Computed values

Bi₂O₆Sr [P3̄1m, trigonal], +1.5% equibiaxial strain in (101̄0) / PET-MAD-S 1.6 (machine-learned potential) / lowest optical phonon frequency at Γ (imaginary shown as negative): 92.47 cm⁻¹
CN₅Nb₅V [P3m1, trigonal] / GGA-PBEsol / lowest optical phonon frequency at Γ (imaginary shown as negative): 91.28 cm⁻¹ / basal-plane ρ_e-ph at room temperature: 17.98 μΩ-cm / c-axis ρ_e-ph at room temperature: 80.96 μΩ-cm / electron-phonon coupling strength λ: 0.186 / electronic MFP λ_e (T = 300 K): 10.30 nm
AgHg₂InS₄ [I4̄2m, tetragonal] / GGA-PBEsol / lowest optical phonon frequency at Γ (imaginary shown as negative): 29.85 cm⁻¹ / direction-averaged lattice contribution to the thermal conductivity at room temperature: 1.006 W/m·K / c-axis lattice thermal conductivity at room temperature: 0.943 W/m·K / mean phonon thermal conductivity κ_ph at room temperature, excluding phonon-isotope scattering: 1.009 W/m·K
ILaN₂Th [P2₁/m, monoclinic], at 3 GPa / HSE / lowest optical phonon frequency at Γ (imaginary shown as negative): 43.20 cm⁻¹
Ag2InGaSe2Te2 [C2], +3% biaxial strain in the (001) plane, other dimensions held / PET-OMAD-S+D3(BJ) (machine-learned potential) / lowest optical phonon frequency at Γ (imaginary shown as negative): 26.55 cm⁻¹
As₆C₆Mn₂Ru [P3̄1m, trigonal] / r²SCAN / lowest optical phonon frequency at Γ (imaginary shown as negative): 28.91 cm⁻¹
AgPtW [P4/nmm, tetragonal], +1.2% equibiaxial strain in (001) / HSE / lowest optical phonon frequency at Γ (imaginary shown as negative): 27.80 cm⁻¹
Au₂GeHgTe₄ [I4̄2m, tetragonal], [100] axis strained uniaxially by +0.5% / GGA-PBEsol / lowest optical phonon frequency at Γ (imaginary shown as negative): 18.56 cm⁻¹
AsB₃PSb [P3m1, trigonal] / PET-MAD-S 1.6 (machine-learned potential) / lowest optical phonon frequency at Γ (imaginary shown as negative): 101.2 cm⁻¹ / direction-averaged lattice contribution to the thermal conductivity at room temperature: 185.6 W/m·K / lattice contribution to the thermal conductivity normal to the c axis at room temperature: 229.2 W/m·K / c-axis lattice thermal conductivity at room temperature: 98.42 W/m·K / mean phonon thermal conductivity κ_ph at room temperature, excluding phonon-isotope scattering: 215.4 W/m·K
Zr5TiSn2 [I4/mmm], +3% shear strain between [001] and [110] / HSE / lowest optical phonon frequency at Γ (imaginary shown as negative): 14.99 cm⁻¹
Al₄As₂InP₃ [Imm2, orthorhombic] / LDA / lowest optical phonon frequency at Γ (imaginary shown as negative): 66.87 cm⁻¹
HfTi₂ [P6/mmm, hexagonal] / vdW-DF3-opt2 / lowest optical phonon frequency at Γ (imaginary shown as negative): 132.1 cm⁻¹
Ru₆Sn₃TaZr₂ [Cmmm, orthorhombic] / r²SCAN / lowest optical phonon frequency at Γ (imaginary shown as negative): 64.87 cm⁻¹
AgAl₄Cu [P4/mmm, tetragonal] / HSE / lowest optical phonon frequency at Γ (imaginary shown as negative): 123.9 cm⁻¹
O₁₂WY₆ [R3̄, rhombohedral] / PET-MAD-S 1.6 (machine-learned potential) / lowest optical phonon frequency at Γ (imaginary shown as negative): 111.9 cm⁻¹
AuHfZn [P6̄m2, hexagonal] / GGA-PBEsol / lowest optical phonon frequency at Γ (imaginary shown as negative): 82.28 cm⁻¹ / basal-plane ρ_e-ph at room temperature: 41.77 μΩ-cm / c-axis ρ_e-ph at room temperature: 13.70 μΩ-cm / electron-phonon coupling strength λ: 0.589 / electronic MFP λ_e (T = 300 K): 4.662 nm
Co2NiAl3 [C2/m], -3% biaxial strain in the (001) plane / HSE / lowest optical phonon frequency at Γ (imaginary shown as negative): 188.7 cm⁻¹
CuPt₃ [I4/mmm, tetragonal] / GGA-PBEsol / lowest optical phonon frequency at Γ (imaginary shown as negative): 87.13 cm⁻¹
FeRu3Al4 [P4/mmm], on the lattice of FeNi3Al4 / r²SCAN / lowest optical phonon frequency at Γ (imaginary shown as negative): 120.1 cm⁻¹
Au3VTe4 [P-43m] / PET-MAD-S 1.6 (machine-learned potential) / lowest optical phonon frequency at Γ (imaginary shown as negative): 25.74 cm⁻¹
copper(II) sulfide [P6₃mc, hexagonal] / r²SCAN / lowest optical phonon frequency at Γ (imaginary shown as negative): 25.25 cm⁻¹
tellurium dioxide [Fdd2, orthorhombic] / GGA-PBEsol / lowest optical phonon frequency at Γ (imaginary shown as negative): 138.8 cm⁻¹ / ⟨ε_∞⟩: 5.062 / zero-frequency electronic refractive index (directional average): 2.250; vs experiment: TeO2 (alpha, tetragonal paratellurite, P41212): electronic permittivity = 5.38 (single crystal, along c, 300 K, FT-IR reflectance); TeO2 (phase not stated): refractive index = 2.26 (at 633 nm, circularly polarised light)
AuCa₂P₂Pt [P6̄m2, hexagonal] / r²SCAN / lowest optical phonon frequency at Γ (imaginary shown as negative): 56.39 cm⁻¹
AsLiNaRb [R3m, rhombohedral] / PET-OMat-S (machine-learned potential) / lowest optical phonon frequency at Γ (imaginary shown as negative): 55.18 cm⁻¹
As₂Ba₂Mg₂O [I4/mmm, tetragonal] / HSE / lowest optical phonon frequency at Γ (imaginary shown as negative): 70.41 cm⁻¹
ScW2B4 [Immm] / HSE / lowest optical phonon frequency at Γ (imaginary shown as negative): 163.6 cm⁻¹
Se₃TeTiW [P3m1, trigonal], -4.5% equibiaxial strain in (0001) / rVV10 / lowest optical phonon frequency at Γ (imaginary shown as negative): 13.86 cm⁻¹
Br₂CsFSn [P2₁/m, monoclinic], at 6 GPa / MACE-MPA-0 (machine-learned potential) / lowest optical phonon frequency at Γ (imaginary shown as negative): 38.27 cm⁻¹
LiO₄RbW [I4̄, tetragonal], [001] axis strained uniaxially by -1.2% / LDA / lowest optical phonon frequency at Γ (imaginary shown as negative): 90.93 cm⁻¹
C₂HfV₂ [Immm, orthorhombic] / GGA-PBEsol / lowest optical phonon frequency at Γ (imaginary shown as negative): 157.6 cm⁻¹
Mo₃NbSe₇Te [P3m1, trigonal], at 4.5 GPa / r2SCAN+D3(BJ) / lowest optical phonon frequency at Γ (imaginary shown as negative): 23.92 cm⁻¹
ordered Cd₀.₅Mg₀.₅S [P4/mmm, tetragonal] / LDA / lowest optical phonon frequency at Γ (imaginary shown as negative): 77.89 cm⁻¹